Calculated properties

formula	symmetry	system	functional	remark	result	experimental value
RhSbO4	I41md	H_{i}^0, supercell size: 24 atoms	HSE06	-	calculated largest gap near EF 1.450 eV; calculated energy gap between occupied and unoccupied states 0.000 eV	-
gamma-GaSe	-	Cr_{Ga} (site 1 of 2), substitution level 1/14	HSE06+D3(BJ)	-	calculated largest gap near EF 0.681 eV; calculated energy gap between occupied and unoccupied states 0.604 eV; M_tot per cell 3 Bohr magnetons; largest local magnetic moment (spin contribution) 3.335 Bohr magnetons	undoped GaSe (R3m): band gap = 2.0 eV
hexagonal Rb2GeF6	P63mc	Ra_{Rb} (site 1 of 2), substitution level 1/8	HSE06	-	calculated largest gap near EF 4.828 eV; calculated energy gap between occupied and unoccupied states 1.349 eV	-
Ga2Al2P3As	C2	-	LDA	-	calculated largest gap near EF 1.287 eV; calculated energy gap between occupied and unoccupied states 1.287 eV	-
UBi2O6	P-3m1	Pb substituting for Bi, 1 in 8	HSE06	-	calculated largest gap near EF 1.254 eV; calculated energy gap between occupied and unoccupied states 0.977 eV; M_tot per cell 1 Bohr magnetons; largest local magnetic moment (spin contribution) 0.298 Bohr magnetons	-
K2ZnSi2O6	C2221	S_{O} (site 4 of 4), substitution level 1/24	r2SCAN	doubtful: the cell isn't fully relaxed	calculated largest gap near EF 4.334 eV; calculated energy gap between occupied and unoccupied states 4.334 eV	-
β-V2O5	-	Sc_{V} (4-fold site), substitution level 1/8	MGGAC	-	calculated largest gap near EF 0.332 eV; calculated energy gap between occupied and unoccupied states 0.292 eV	undoped V2O5 (Pmmn): band gap = 2.3 eV
MgMnBi2S4Cl2	C2/m	-	HSE06	not the ground state	calculated largest gap near EF 2.383 eV; calculated energy gap between occupied and unoccupied states 2.383 eV; largest local magnetic moment (spin contribution) 4.548 Bohr magnetons	-
cubic double perovskite Sr2AlTaO6	-	Ru_{Ta}, substitution level 1/4	HSE06	doubtful	calculated largest gap near EF 2.884 eV	-
Al2B5N7	C2	-	HLE17	-	calculated largest gap near EF 4.850 eV; calculated energy gap between occupied and unoccupied states 4.850 eV	-
Ruddlesden-Popper Sr2TiO4	I4/mmm	Mg substituting for Sr, 1 in 10	r2SCAN	-	calculated largest gap near EF 2.459 eV; calculated energy gap between occupied and unoccupied states 2.459 eV	undoped Sr2TiO4 (K2MgF4-type layered perovskite, I4/mmm): band gap = 3.46 eV (powder, diffuse reflectance spectroscopy)
AgBi2Se3Cl	P21/m	-	DD-RSH-CAM	-	calculated largest gap near EF 1.127 eV; calculated energy gap between occupied and unoccupied states 1.127 eV	-
wadsleyite (Mg2SiO4)	-	-	DD-RSH-CAM	-	calculated largest gap near EF 9.033 eV; calculated energy gap between occupied and unoccupied states 9.033 eV	Mg2SiO4 (forsterite, Pnma): band gap = 8.8 eV (298 K, approximate value)
CrVO4-type InPO4	-	Pb_{In}, substitution level 1/8	SCAN+rVV10	-	calculated largest gap near EF 2.089 eV; calculated energy gap between occupied and unoccupied states 0.226 eV	undoped InPO4 (orthorhombic, Cmcm): band gap = 4.5 eV
TiSi3C4	P3m1	-	DD-r2SCANH	-	calculated largest gap near EF 1.581 eV; calculated energy gap between occupied and unoccupied states 1.581 eV	-
Cs3H2F	I4/mmm	-	HSE06	-	calculated largest gap near EF 3.623 eV; calculated energy gap between occupied and unoccupied states 3.623 eV	-